TaNbRu6 [P4/mmm]; GGA-PBEsol; lowest zone-centre optic mode frequency (negative when imaginary): 111.9 cm-1; phonon-limited basal-plane resistivity at 300 K: 12.92 μΩ cm; 300 K lattice-scattering resistivity along c: 13.04 μΩ cm; EPC constant λ: 0.729; mean free path of electrons at 300 K: 5.005 nm
Si3C2 [Cm]; PET-OMAD-S (machine-learned potential); lowest zone-centre optic mode frequency (negative when imaginary): 152.0 cm-1
ordered Cd$_{0.5}$Hg$_{0.5}$S$_{0.25}$Te$_{0.75}$ [No. 156]; GGA-PBEsol; bulk modulus B$_{0}$: 44 GPa
Ti$_{5}$Mo [No. 65]; HSE; lowest zone-centre optic mode frequency (negative when imaginary): 104.4 cm-1
LiAgS [Cmme]; BLYP+D3(BJ); volume per atom: 17.9 Å³/atom
Cs2Sn2Te5S [P1]; GGA-PBEsol; bulk modulus B$_{0}$: 12 GPa
Rh$_{3}$CuNi$_{4}$ [No. 123]; BLYP; D(E) averaged from about 0.2 eV below to about 0.2 eV above E$_{F}$: 1.683 states/eV per atom; spin polarisation in the vicinity of the Fermi level: -12.77 %; maximum local spin moment: 0.359 Bohr magnetons
D019 Ti$_{3}$Ga; PET-OMat-S (machine-learned potential); volume per atom: 16.4 Å³/atom [experiment: volume 16.54 Å³/atom (diffraction)]
MgAl3O [Pm-3m]; r²SCAN; density ρ: 2.588 g/cc; average nearest-neighbour interatomic distance: 2.311 angstrom; lattice constant a: 4.269 angstrom; Al-site bond length averaged over the 2 nearest neighbours: 2.134 angstrom
PtNi5 [P-6m2], +1.5% biaxial strain in the (0001) plane; GGA-PBEsol; ε$_{⊥}$ (normal to the (0001) plane): -1.280 %
delafossite CuGaO$_{2}$, +0.5% biaxial strain in the (10-10) plane; r²SCAN; strain energy: 0.702 meV atom⁻¹; average in-plane stress (tensile positive): 2.050 GPa
ordered Zn$_{0.25}$Mg$_{0.75}$Se$_{0.25}$Te$_{0.75}$ [No. 25]; GGA-PBEsol; polycrystalline transverse sound velocity: 1.859 km/s; Debye temperature from elastic wave velocities: 199.8 K
Li2Tl2STe3 [C2], +0.5% biaxial strain in the (001) plane; HSE (remark: without LO-TO splitting); highest-frequency Γ mode without LO–TO splitting: 360 cm-1
Au$_{2}$TiAl [No. 225], on the lattice of Zr2TiAl; GGA-PBEsol; average nearest-neighbour interatomic distance: 2.922 angstrom; Au-site bond length averaged over the 8 nearest neighbours: 2.922 angstrom
SrLaAgCu [No. 216]; PET-OMat-S (machine-learned potential) (remark: without LO-TO splitting); highest-frequency Γ mode without LO–TO splitting: 122 cm-1
stishovite (SiO2) [P42/mnm], -2% uniaxial strain along [100]; r²SCAN (remark: without LO-TO splitting); highest-frequency Γ mode without LO–TO splitting: 970 cm-1 [experiment: unstrained SiO2 (rutile (stishovite), P42/mnm): highest zone-centre phonon 967 cm⁻¹ (Raman scattering)]
CaYSe2 [P4/mmm]; rSCAN; D(E) averaged from about 0.2 eV below to about 0.2 eV above E$_{F}$: 0.297 states/eV per atom; Fermi velocity averaged over the Fermi surface: 7.909 10⁵ m/s
Ti$_{4}$W$_{5}$ [No. 164]; EAM (force field); lowest zone-centre optic mode frequency (negative when imaginary): 102.4 cm-1
Pt$_{2}$InF$_{8}$ [No. 12], +1% biaxial strain in the (010) plane; LDA; D(E) averaged from about 0.4 eV below to about 0.4 eV above E$_{F}$: 0.256 states/eV per atom
cubic In$_{2}$O$_{3}$, +2.4% biaxial strain in the (001) plane; HSE12s; calculated minimum direct band gap: 2.717 eV [experiment: unstrained In2O3 (cubic bixbyite, Ia-3): band gap 2.7 eV (single crystal, photoemission)]
HfAgNiAl [No. 186], on the lattice of HfPdNiAl; r²SCAN; average nearest-neighbour interatomic distance: 2.558 angstrom; Ag-site bond length averaged over the 11 nearest neighbours: 2.729 angstrom
Gd$_{3}$ScN [No. 221]; sX-LDA; maximum local spin moment: 7.251 Bohr magnetons
In3GaAl2N6 [P3m1], -2.4% biaxial strain in the (0001) plane; r²SCAN; calculated minimum direct band gap: 0.672 eV
NbMo [No. 65]; r²SCAN; speed of sound (longitudinal, polycrystalline): 5.843 km/s; polycrystalline transverse sound velocity: 2.770 km/s; Debye temperature from elastic wave velocities: 363.1 K [experiment: Nb0.5Mo0.5 (alloy, bcc, Im-3m): Debye temperature 380 K (calorimetric)]